DFT results

Crystal; Space group; Case; Method; Result; experiment
empressite (AgTe); -; -; rev-vdW-DF2; "cell parameter a 19.937 Å; b-axis lattice constant 8.953 Å; c-axis lattice parameter 4.684 Å"; a = 20.1, b = 8.882, c = 4.614 Å (diffraction, on the paper's own axes)
B3CsGeO7; Pna21; at the r2SCAN geometry; evGW0; calculated smallest direct band-gap energy E_g,dir 8.72 eV; band gap 5.76 eV
CdP4; P21/c; -; HSE06; calculated smallest direct band-gap energy E_g,dir 1.23 eV; band gap 0.91 eV
α-Cl6W; -; -; r2SCAN-L; E_f -1.1 eV per atom; formation enthalpy -603.2 kJ/mol